{"compound": "Fe2O(SO4)2·8H2O", "space_group": "P-1, No. 2", "method": "r2SCAN+U+rVV10", "bulk modulus B0 [GPa]": 29}
{"compound": "Tl4In2Se5", "space_group": "P31m, No. 157", "method": "HSE06+D3", "calculated minimum direct band gap [eV]": 1.46, "calculated E_gap with SO coupling [eV]": 0.71, "mass per unit volume [g cm⁻³]": 7.18, "decomposition energy (negative if stable) [meV atom⁻¹]": 56}
{"compound": "YRuClO6", "space_group": "P21/c, No. 14", "method": "r2SCAN+rVV10", "mass per unit volume [g cm⁻³]": 4.08, "decomposition energy (negative if stable) [meV atom⁻¹]": 82, "cohesive energy Ec [eV per atom]": 4.80}
{"compound": "AlRuO4", "space_group": "P21/c", "method": "DFT-r2SCAN", "volume [Å3/atom]": 10}
{"compound": "YZr2Te3", "space_group": "Amm2, No. 38", "method": "r2SCAN+rVV10", "volume [Å3/atom]": 26}
{"compound": "NaLiSrS2", "space_group": "P3m1, No. 156", "method": "r2SCAN+rVV10", "bulk modulus B0 [GPa]": 43}
{"compound": "MnFe2O4", "space_group": "R-3, No. 148", "method": "r2SCAN+U", "energy gain of noncollinear order over the lowest collinear state [meV per magnetic atom]": 5.1, "frozen-geometry noncollinear (NCL) energy gain [meV per magnetic atom]": 3.8, "energy lowering from the most stable planar or collinear to a non-coplanar spin structure [meV per magnetic atom]": 0.0, "energy gain ΔE of the lowest spin order identified, collinear or noncollinear, vs. the candidate's own order [meV per magnetic atom]": 5.1, "angle between the closest noncollinear magnetic moments [degrees]": 152, "net magnetisation per magnetic atom with non-collinear spins allowed [μ_B]": 0.81}
{"compound": "CdGa2Bi2Se", "space_group": "P63mc", "method": "r2SCAN+rVV10", "volume [Å3/atom]": 30}
{"compound": "Ga2O3", "space_group": "Cc, No. 9", "method": "DFT-r2SCAN", "optical dielectric constant calculated with r2SCAN": 3.12, "measured": "Ga2O3 (C2/m): electronic permittivity 3.7 (square of refractive index)"}
{"compound": "ZrMn3Si8B48", "space_group": "Pm", "method": "DFT-r2SCAN", "remark": "the magnetic order is undecided", "max. atomic moment [μ_B]": 3.96, "magnetisation μ0M [T]": 0.06, "magnitude of the spin polarisation P at the Fermi energy [%]": 86, "lowest energy among non-FM spin configurations, referenced to FM [meV per magnetic atom]": -5}
{"compound": "MnScTiO5", "space_group": "P21, No. 4", "method": "r2SCAN+U", "formation energy per atom [eV per atom]": -3.1}
{"compound": "ScGaHfO5", "space_group": "C2/m, No. 12", "method": "DFT-r2SCAN", "mass per unit volume [g cm⁻³]": 5.53, "decomposition energy (negative if stable) [meV atom⁻¹]": 62, "cohesive energy Ec [eV per atom]": 6.65}
{"compound": "In2S3", "space_group": "R-3c", "method": "DFT-r2SCAN", "formation energy per atom [eV per atom]": -0.7, "measured": "In2S3 (I41/amd): formation enthalpy -355.8 kJ/mol (298 K)"}
{"compound": "La4Co5Ru", "space_group": "C2, No. 5", "method": "DFT-r2SCAN", "shear modulus of elasticity [GPa]": 15, "E-modulus [GPa]": 42}
{"compound": "CuHfTaTe5", "space_group": "C2/m", "method": "r2SCAN+rVV10", "formation energy per atom [eV per atom]": -0.5}
{"compound": "cubic LaCoO3", "space_group": "Pm-3m, No. 221", "method": "DFT-r2SCAN", "relative mass loss Δm/m0 for the first O2 release step [%]": 9.8}
{"compound": "MnAlBO5", "space_group": "P-1", "method": "r2SCAN+U", "max. atomic moment [μ_B]": 2.57, "magnetisation μ0M [T]": 0.00, "lowest energy among non-FM spin configurations, referenced to FM [meV per magnetic atom]": -25}
{"compound": "AlN", "method": "DFT-r2SCAN", "volume [Å3/atom]": 10, "measured": "volume 10.43 Å³/atom (diffraction)"}
{"compound": "NaSrTiRuO6", "space_group": "F-43m, No. 216", "method": "DFT-r2SCAN", "max. atomic moment [μ_B]": 1.40, "magnetisation μ0M [T]": 0.00, "magnitude of the spin polarisation P at the Fermi energy [%]": 0.00, "lowest energy among non-FM spin configurations, referenced to FM [meV per magnetic atom]": -151.6}
{"compound": "Cr2GaGe", "space_group": "P-4m2, No. 115", "method": "DFT-r2SCAN", "max. atomic moment [μ_B]": 2.68, "magnetisation μ0M [T]": 0.46, "magnitude of the spin polarisation P at the Fermi energy [%]": 17}
{"compound": "Si2Se3", "space_group": "P-3", "method": "r2SCAN+rVV10", "mass per unit volume [g cm⁻³]": 3.34, "decomposition energy (negative if stable) [meV atom⁻¹]": 15, "cohesive energy Ec [eV per atom]": 3.99}
{"compound": "HfWO4", "space_group": "P21/c, No. 14", "method": "DFT-r2SCAN", "mass per unit volume [g cm⁻³]": 9.98, "decomposition energy (negative if stable) [meV atom⁻¹]": 29, "cohesive energy Ec [eV per atom]": 7.21, "N(EF) [per eV per atom]": 0.07}
{"compound": "ZnAl2S4", "space_group": "P1, No. 1", "method": "DFT-r2SCAN", "shear modulus of elasticity [GPa]": 15, "E-modulus [GPa]": 36}
{"compound": "Ba3La2Sb4", "space_group": "R3, No. 146", "method": "DFT-r2SCAN", "magnetization M [μB/atom]": 0.0}